{"compound": "MoNb4V", "space_group": "P-3m1", "method": "DFT (PBEsol)", "resistivity times mean free path, ρλ (in the basal plane) [10⁻¹⁶ Ω m²]": 5.749, "resistivity times mean free path, ρλ (along c) [10⁻¹⁶ Ω m²]": 5.207, "Poisson's ratio (Hill average)": 0.419, "longitudinal speed of sound in a polycrystal [km/s]": 5.234, "transverse speed of sound in a polycrystal [km/s]": 1.955, "elastic Debye temperature [K]": 260.2}
{"compound": "cubic perovskite calcium tin oxide", "method": "MACE-MPA-0 (machine-learned potential)", "volume [Å³/atom]": 13, "observed": "volume = 10.97 Å³/atom (diffraction)"}
{"compound": "BiCoS", "space_group": "Pmn2_1", "system": "+0.75% biaxial strain in the (010) plane", "method": "PBEsol+DMFT", "largest lasting moment of a d shell in the paramagnet [μB]": 0.182, "largest instantaneous moment of a d shell [μB]": 1.389, "mass enhancement of the quasiparticles": 1.441}
{"compound": "AlN2Sc", "space_group": "Pmmn", "method": "TASK", "calculated band gap [eV]": 1.7}
{"compound": "MgHg2BeTe4", "space_group": "P-4m2", "method": "DFT (PBEsol)", "bulk modulus [GPa]": 44}
{"compound": "CaZnO2", "space_group": "Cmcm", "method": "DFT (r2SCAN)", "volume [Å³/atom]": 12}
{"compound": "AuLiO2Te2Y2", "space_group": "P-4m2", "system": "+0.8% uniaxial strain along [100]", "method": "DFT (PBEsol)", "lowest optical phonon at the zone centre (negative if imaginary) [cm⁻¹]": 37.79}
{"compound": "As2In5N2P", "space_group": "R3m", "system": "+2.4% biaxial strain in the (0001) plane, other dimensions held", "method": "DFT (PBEsol)", "remark": "without LO-TO splitting", "highest zone-center phonon frequency [cm-1]": 494}
{"compound": "MgS4Zn3", "space_group": "Amm2", "method": "DFT (PBEsol)", "lowest optical phonon at the zone centre (negative if imaginary) [cm⁻¹]": 66.07, "mean electronic relative permittivity": 5.576, "long-wavelength refractive index (mean over directions)": 2.361}
{"compound": "B4YZr", "space_group": "P6/mmm", "system": "1 + 1 superlattice", "method": "hybrid DFT (HSE06)", "volume [Å³/atom]": 11}
{"compound": "CrTa7", "space_group": "Cmmm", "method": "SevenNet-l3i5 (machine-learned potential)", "shear modulus (Hill average) [GPa]": 22.70, "Young's modulus (Hill average) [GPa]": 65.55, "Poisson's ratio (Hill average)": 0.444, "longitudinal speed of sound in a polycrystal [km/s]": 3.815, "transverse speed of sound in a polycrystal [km/s]": 1.211, "elastic Debye temperature [K]": 157.6}
{"compound": "MgZnSi2Sb3P", "space_group": "P1", "method": "hybrid DFT (HSE06)", "calculated smallest direct gap [eV]": 1.337}
{"compound": "γ-TeO2", "space_group": "P212121", "system": "+4.5% shear strain between [010] and [001]", "method": "DFT (PBEsol)", "lowest optical phonon at the zone centre (negative if imaginary) [cm⁻¹]": 56.19, "mean electronic relative permittivity": 5.447, "long-wavelength refractive index (mean over directions)": 2.334, "observed": "unstrained TeO2 (P41212): refractive index = 2.26 (at 633 nm); unstrained TeO2 (alpha, tetragonal paratellurite, P41212): electronic permittivity = 5.38 (single crystal, along c, 300 K, FT-IR reflectance)"}
{"compound": "CdPb5S5Se", "space_group": "P3m1", "system": "+2% uniaxial strain along [0001]", "method": "MACE-MPA-0 (machine-learned potential)", "energy relative to the unstrained cell [meV/atom]": 1.246, "uniaxial stress, positive in tension [GPa]": 0.726}
{"compound": "NaP2RbZn2", "space_group": "P-3m1", "method": "PET-OMat-S (machine-learned potential)", "elastic constant C44 [GPa]": 15.60, "Poisson's ratio (Hill average)": 0.222, "longitudinal speed of sound in a polycrystal [km/s]": 4.615, "transverse speed of sound in a polycrystal [km/s]": 2.759, "elastic Debye temperature [K]": 316.6}
{"compound": "AlCu2Ta", "space_group": "Fm-3m", "method": "PET-OMat-S (machine-learned potential)", "lowest optical phonon at the zone centre (negative if imaginary) [cm⁻¹]": 151.1}